{"compound": "NbSe2Br2", "space_group": "C2/m, #12", "method": "r²SCAN+rVV10", "volume [Å³ per atom]": 25.7, "measured": "volume = 25.58 Å³/atom (293 K, diffraction)"}
{"compound": "NiTi4H5", "space_group": "Imm2, #44", "method": "GGA-PBEsol", "formation energy [eV per atom]": -0.50}
{"compound": "YCsSe2", "space_group": "R-3m, #166", "method": "r²SCAN+rVV10", "volume [Å³ per atom]": 32.0}
{"compound": "Sn2TeS", "space_group": "Pmn2_1, #31", "method": "GGA-PBE", "volume [Å³ per atom]": 29.9}
{"compound": "Mo3Ti3Ge2", "space_group": "R32, #155", "method": "r²SCAN+rVV10, from the Fermi surface", "mean plasma frequency [eV]": 2.50}
{"compound": "CaSiH", "space_group": "Cmcm, #63", "method": "r²SCAN", "volume [Å³ per atom]": 16.8}
{"compound": "1T-palladium diselenide", "method": "r²SCAN+rVV10", "width of the hyperbolic range of photon energy [eV]": 0.00, "chroma C*": 2, "lightness L*": 87, "redness a*": -2, "yellowness b*": 0.00, "least plasma energy over polarisations [eV]": 4.22}
{"compound": "Mg5Ca7Te4O24", "space_group": "P-4, #81", "method": "r²SCAN", "remark": "without LO-TO splitting", "highest zone-center phonon [cm⁻¹]": 764}
{"compound": "Mg3Ir2H6", "space_group": "P-3m1", "method": "r²SCAN", "formation energy [eV per atom]": -0.48}
{"compound": "WNb2CaSe6", "space_group": "P-62m, #189", "method": "r²SCAN", "magnetic moment [μB per atom]": 0.00}
{"compound": "CsZn4SnAs2", "space_group": "P-6m2", "method": "r²SCAN", "formation energy [eV per atom]": -0.27}
{"compound": "Rh3Ce4", "space_group": "I-43d, #220", "method": "a learned potential, Reuss's bound at 300 K, on a structure that the potential relaxed and DFT didn't", "Reuss bulk modulus at 300 K by a learned potential [GPa]": 68.9}
{"compound": "SnPtMg", "space_group": "P-62m, #189", "method": "r²SCAN", "mean ε2 of the transitions between bands from 800 to 2500 nm": 42.4, "mean absorption of a small sphere in water from 700 to 1350 nm [μm² per μm³]": 4.1, "mean absorption of a small sphere in water from 400 to 700 nm [μm² per μm³]": 20.6}
{"compound": "Sn8P7S(111)", "space_group": "Fm-3m, #225", "method": "r²SCAN", "surface energy [J/m²]": 0.49}
{"compound": "Zn2BaP2", "space_group": "I4/mmm, #139", "method": "r²SCAN+rVV10", "magnetic moment [μB per atom]": 0.00}
{"compound": "RhCaSrH6", "space_group": "F-43m, #216", "method": "GGA-PBEsol", "magnetic moment [μB per atom]": 0.00}
{"compound": "WRhO4", "space_group": "Cmmm, #65", "method": "r²SCAN+U", "volume [Å³ per atom]": 10.9}
{"compound": "Sb2Si3O9", "space_group": "P6_3/m, #176", "method": "r²SCAN+rVV10", "magnetic moment [μB per atom]": 0.00}
{"compound": "LuCuSi", "space_group": "P63/mmc", "method": "r²SCAN", "magnetic moment [μB per atom]": 0.00}
{"compound": "GdAsP4", "space_group": "P21/m", "method": "r²SCAN", "formation energy [eV per atom]": -0.62}
{"compound": "YCd3", "space_group": "Fm-3m", "method": "r²SCAN", "phonon-limited resistivity at 300 K along the best direction in r2SCAN [μΩ cm]": 14.44, "ratio of the highest to the lowest resistivity by direction in r2SCAN": 1, "phonon-limited resistivity at 77 K by Ziman's formula in r2SCAN [μΩ cm]": 3.11, "rise of the phonon-limited resistivity with temperature at 300 K in r2SCAN [% per K]": 0.34, "Drude lifetime of the electrons at 300 K in r2SCAN [fs]": 11.6, "plasma energy in r2SCAN [eV]": 5.40}
{"compound": "yttrium(III) sulfide (Y2S3)", "space_group": "R-3c, #167", "method": "r²SCAN", "density [g/cm³]": 3.58, "energy above competing phases [meV/atom]": 20, "cohesive energy [eV/atom]": 5.81, "measured": "Y2S3 (P21/m): cohesive energy = 5.91 eV per atom (heats of formation); Y2S3 (monoclinic, P21/m): density = 3.87 g/cm³ (theoretical density)"}
{"compound": "Pt3Pa2AcP3", "space_group": "P-6m2, #187", "method": "r²SCAN", "formation energy [eV per atom]": -1.32}
{"compound": "AlRu2B2", "space_group": "Cmmm, #65", "method": "r²SCAN", "volume [Å³ per atom]": 10.5}